{"compound": "NaPrRuH6 (sodium praseodymium ruthenium hydride)", "space_group": "F-43m", "method": "SCAN+rVV10", "net magnetic moment μ [μB per atom]": 0.2}
{"compound": "Hf2S3Se", "space_group": "Cm", "method": "rVV10", "effective mass of electrons [m₀]": 0.85}
{"compound": "MgMnSe2 (magnesium manganese selenide)", "space_group": "P4/mmm", "system": "at a pressure of 2.5 GPa", "method": "DFT-LDA", "remark": "not the ground state", "volume per atom [Å3/atom]": 18}
{"compound": "ZnTl2CdF6 (zinc thallium cadmium fluoride)", "space_group": "P4/mmm", "system": "at a pressure of 3 GPa", "method": "RS-DDH", "theoretical lowest direct band-gap energy E_dir [eV]": 6.197}
{"compound": "CaTa2O6 (calcium tantalum oxide)", "space_group": "C2/m", "method": "DFT (PBEsol)", "volume per atom [Å3/atom]": 14, "experimental value": "CaTa2O6 (Pnma): volume = 12.41 Å³/atom (diffraction)"}
{"compound": "K2CaH4 (potassium calcium hydride)", "space_group": "I4/mmm", "method": "DFT (PBEsol)", "single-crystal elastic constant C33 [GPa]": 42.02, "single-crystal elastic constant C44 [GPa]": 12.96, "isotropic Poisson ratio (VRH)": 0.214, "longitudinal sound velocity v_l (polycrystalline) [km s⁻¹]": 5.154, "S-wave velocity of the polycrystalline material [km s⁻¹]": 3.110, "θ_D from the mean sound velocity [K]": 383.2}
{"compound": "SiGe4C3", "space_group": "I-42m", "system": "+4.5% (100) biaxial strain, out-of-plane dimension fixed", "method": "PET-MAD-S 1.6 (machine-learned potential)", "elastic strain energy [meV/atom]": 51.15, "mean in-plane stress (negative in compression) [GPa]": 11.87}
{"compound": "TaGe (tantalum germanide)", "space_group": "P63/mmc", "method": "TPSS", "volume per atom [Å3/atom]": 22}
{"compound": "Co3PtGe4", "space_group": "C2/m", "method": "DFT (r2SCAN)", "density of states N(E) averaged over approximately E_F ± 0.2 eV [states/eV per atom]": 0.395, "arithmetic mean of the Voigt and Reuss shear moduli [GPa]": 76.73, "polycrystalline Young's modulus (Hill) [GPa]": 198.6, "isotropic Poisson ratio (VRH)": 0.294, "longitudinal sound velocity v_l (polycrystalline) [km s⁻¹]": 5.144, "S-wave velocity of the polycrystalline material [km s⁻¹]": 2.777}
{"compound": "Hg-Sc-Au compound HgScAu", "space_group": "P-62m", "method": "PET-OMat-S (machine-learned potential)", "bulk elastic modulus [GPa]": 93}
{"compound": "Ir7Sn", "space_group": "Fm-3m", "method": "SevenNet-0 (machine-learned potential)", "bulk elastic modulus [GPa]": 306}
{"compound": "B3P2As", "space_group": "Pmm2", "system": "at 4 GPa", "method": "evGW@r2SCAN", "theoretical energy band gap [eV]": 2.0}
{"compound": "PbSiGe2", "space_group": "Pmm2", "system": "(001) plane strained biaxially by -1.5%", "method": "DFT-LDA", "theoretical energy band gap [eV]": 0.0}
{"compound": "C4H6AuF6N2P", "space_group": "Pa-3", "system": "uniaxial strain ε = -2% along [110]", "method": "HSE06+D3(BJ)", "remark": "doubtful: the cells may differ in a second way, such as a distortion that only some of them made, so their differences needn't come from the stated change", "theoretical lowest direct band-gap energy E_dir [eV]": 5.888}
{"compound": "UAl2", "space_group": "Fd-3m", "method": "DFT (r2SCAN)", "remark": "doubtful", "volume per atom [Å3/atom]": 19}
{"compound": "MnPtO4 (manganese platinum oxide)", "space_group": "C2/m", "method": "r2SCAN+D3(BJ)", "ΔH_f [eV per atom]": -1.2}
{"compound": "MgTi3Ru4", "space_group": "R-3m", "system": "+1% biaxial strain in the (0001) plane", "method": "SCAN+rVV10", "density of states N(E) averaged over approximately E_F ± 0.2 eV [states/eV per atom]": 0.649}
{"compound": "C2H5N7O4", "space_group": "P21/c", "system": "at a pressure of 1.5 GPa", "method": "HSE06+D3(BJ)", "theoretical energy band gap [eV]": 3.4}
{"compound": "SnGe11 (tin germanide)", "space_group": "C222", "method": "DFT (r2SCAN)", "cell length a [Å]": 5.754, "b [Å]": 17.25, "unit-cell edge length c [Å]": 5.753, "theoretical density [g cm⁻³]": 5.337, "avg. NN distance r_NN [Å]": 2.476, "distance from germanium to the closest atom in its first coordination shell [Å]": 2.460}
{"compound": "Ti2CrCoPt2Al2", "space_group": "P4mm", "method": "PET-OMat-S (machine-learned potential)", "volume per atom [Å3/atom]": 14}
{"compound": "RbCuInF6 (rubidium copper indium fluoride)", "space_group": "P312", "method": "rSCAN", "net magnetic moment μ [μB per atom]": 0.1}
{"compound": "C4H10Se", "space_group": "P1", "system": "+1.5% (010) biaxial strain, out-of-plane dimension fixed", "method": "rVV10", "harmonic average of the effective mass of holes over crystal directions [m₀]": 5.738}
{"compound": "Mn4Rh4CuIr3Si4", "space_group": "P-43m", "method": "hybrid DFT (HSE06)", "density of states N(E) averaged over approximately E_F ± 0.4 eV [states/eV per atom]": 0.211, "spin polarization P close to the Fermi level [%]": 45.05, "largest single-site spin moment (m_max) [μ_B]": 4.044}
{"compound": "LiNa2F6", "space_group": "P321", "method": "DFT (PBEsol)", "volume per atom [Å3/atom]": 11}
{"compound": "Y2NiAl4Ge2 (yttrium nickel aluminum germanide)", "space_group": "I4/mmm", "system": "-3.6% (110) biaxial strain, out-of-plane dimension fixed", "method": "DFT (r2SCAN)", "avg. NN distance r_NN [Å]": 2.550, "distance from aluminum to the closest atom in its first coordination shell [Å]": 2.389, "maximum distance from Al to its first-shell neighbors [Å]": 3.000}
{"compound": "Nb3Co8Zn", "space_group": "P3m1", "method": "DFT (PBEsol)", "theoretical density [g cm⁻³]": 9.412, "avg. NN distance r_NN [Å]": 2.428, "cell length a [Å]": 4.671, "unit-cell edge length c [Å]": 7.616, "average distance from the Co site to the atoms in its nearest-neighbour shell [Å]": 2.526}
{"compound": "K2Cd2STeSe", "space_group": "Cm", "system": "(001) plane strained biaxially by -0.75%", "method": "hybrid DFT (HSE06)", "theoretical lowest direct band-gap energy E_dir [eV]": 2.180, "elastic strain energy [meV/atom]": 0.218, "mean in-plane stress (negative in compression) [GPa]": -0.267}
{"compound": "VWIn", "space_group": "P3m1", "method": "DFT (PBEsol)", "density of states N(E) averaged over approximately E_F ± 0.2 eV [states/eV per atom]": 0.312, "mean Fermi speed [10⁵ m/s]": 4.653}
{"compound": "ZnO (zinc oxide)", "system": "(10-10) plane strained biaxially by +1.2%", "method": "PET-OMat-S+D3(BJ) (machine-learned potential)", "elastic strain energy [meV/atom]": 2.009, "mean in-plane stress (negative in compression) [GPa]": 2.191}
{"compound": "AlTeF", "space_group": "P-1", "method": "DFT-LDA", "theoretical energy band gap [eV]": 1.8}
{"compound": "MgCePt2P2", "space_group": "P-3m1", "method": "N12", "remark": "doubtful: it relaxed to a cell whose proportions differ from the given one's by over 8%", "volume per atom [Å3/atom]": 17}
{"compound": "Cs2AlGaC4O12", "space_group": "P-1", "method": "DFT-LDA", "theoretical energy band gap [eV]": 4.0}